Formula	Space group	System	Method	Remark	Calculated smallest direct gap [eV]	lab value
CaF<sub>2</sub>	Fm-3m	+2% biaxial strain in (001), no Poisson relaxation	DFT (r2SCAN)	-	7.680	unstrained CaF2 (fluorite, Fm-3m): smallest direct gap 11.7 eV (single crystal, Γ15-Γ1 interband transition, above exciton peak, reflection spectra)
Ga<sub>2</sub>AlBN<sub>4</sub>	Pm	(001) biaxial strain, ε = -1%	GW (G0W0@PBE)	-	3.721	-
In<sub>3</sub>GaP<sub>4</sub>	Pmm2	at the lattice parameters of In<sub>3</sub>GaAs<sub>4</sub>	DFT (PBEsol)	doubtful: the gap is so narrow that the bands may be crossed or inverted	0.093	In0.75Ga0.25P (P63mc): band gap 1.6 eV (nanostructure, 10 K, photoluminescence assigned to band-to-band emission)
Hf<sub>2</sub>S<sub>3</sub>O	P2<sub>1</sub>	(001) biaxial strain, ε = +1.2%	DFT (PBE)	-	1.616	-
KNaTa<sub>2</sub>O<sub>6</sub>	P4/mmm	(110) biaxial strain, ε = +2.4%	PBE0@PBE	-	4.697	-
InBAl<sub>2</sub>N<sub>4</sub>	Cm	-	vdW-DF2	-	1.636	-
CsPbBr3	Amm2	-	DFT (PBE)	-	1.596	-
w-AlN	-	-	GW (G0W0@PBE)	-	5.492	band gap 6.2 eV (wurtzite, 298 K)
TlSe-type TlInTe<sub>2</sub>	-	at the lattice parameters of TlInSe<sub>2</sub>	DFT (r2SCAN)	-	0.470	-
Ge<sub>3</sub>Si	R3m	-	DFT (PBE)	-	0.221	-
CaIn2P2	P63/mmc	-	HSE06@PBE	-	1.343	-
cubic BaZrO<sub>3</sub>	Pm-3m	ε_[001] = +2.4%, uniaxial	GW (G0W0@LDA)	-	5.024	unstrained BaZrO3 (cubic perovskite, Pm-3m): smallest direct gap 5.3 eV (Γ-Γ)
CdHfSb<sub>2</sub>	R3m	pressure: 1 GPa	HSE06@PBE	-	1.752	-
Ge<sub>3</sub>N<sub>4</sub>	I-43d	(111) biaxial strain, ε = -0.75%	PW91	-	2.014	-
Mg<sub>2</sub>SnTiO<sub>6</sub>	P4/mmm	-	DFT (PBEsol)	-	2.190	-
Cd<sub>6</sub>S<sub>2</sub>Se<sub>3</sub>Te	P3m1	-	DFT (PBE)	doubtful: the gap is so narrow that the bands may be crossed or inverted	0.016	-
LaScO<sub>3</sub>	P3m1	-	DFT (r2SCAN)	-	4.249	LaScO3 (Pnma): band gap 6.0 eV (onset of optical conductivity)
KYS<sub>2</sub>	R-3m	[11-20] axis strained by +1.5%, remaining dimensions unchanged	DFT (PBEsol)	-	2.910	-
Zr<sub>3</sub>HfO<sub>8</sub>	P-4m2	(001) biaxial strain, ε = +2.25%	HSE06@PBE	-	5.809	-
InPb<sub>2</sub>NbO<sub>6</sub>	P4/mmm	-	HSE06@PBE	-	3.303	-
Li<sub>2</sub>Zn<sub>3</sub>Te<sub>4</sub>	P-43m	-	revPBE+D3(BJ)	-	1.562	-
BN	F-43m	at 4.5 GPa	PBE0@PBE	-	11.39	BN (hexagonal (layered), P63/mmc): smallest direct gap 6.42 eV (film, 300 K, photocurrent excitation spectroscopy)
Pb2SeS	P4/mmm	+2.4% uniaxial strain along [001], other dimensions held	DFT (PBE)	-	0.409	unstrained PbS0.5Se0.5 (alloy, Fm-3m): band gap 0.33 eV (300 K)
SnGeSi6	R3m	-	GW (G0W0@PBE)	-	0.586	-